Simulation summary

Within GGA-PBEsol, tetragonal Br2Fr2K2O (I4/mmm) is found to have a volume per atom of 36 Å^3/atom.

Within GGA-PBEsol, cubic ordered Cd0.75Zn0.25O (P-43m) is found to have a volume per atom of 15 Å^3/atom.

alpha-Ti (P63/mmc) (-1.2% biaxial strain in the (10-10) plane) was studied in PET-MAD-S 1.6 (machine-learned potential), where its volume per atom equals 17 Å^3/atom. Measurements on unstrained Ti (P63/mmc) find a volume of 17.64 Å³/atom (diffraction).

Within r²SCAN+rVV10+SOC, tetragonal CsPb2F5 (cesium lead fluoride) (I4/mmm) ([100] axis strained uniaxially by +0.8%) is found to have a volume per atom of 19 Å^3/atom.

Within GGA-PBEsol, zinc-blende InP is found to have a volume per atom of 25 Å^3/atom. In experiments on InP (F-43m), the volume is 25.41 Å³/atom (diffraction).

Within LDA, monoclinic ordered SnS0.5Te1.5 (Cm) (remark: doubtful: it relaxed to a cell whose proportions differ from the given one's by over 8%) is found to have a volume per atom of 30 Å^3/atom.

Within rSCAN, Mg2Si (Fm-3m) (-1.5% biaxial strain in the (110) plane) is found to have a volume per atom of 21 Å^3/atom. In the lab, unstrained Mg2Si (Fm-3m) shows a volume of 21.22 Å³/atom (diffraction).

Within PET-MAD-S 1.6 (machine-learned potential), monoclinic RbKAgAs (rubidium potassium silver arsenide) (P21/m) is found to have a volume per atom of 31 Å^3/atom.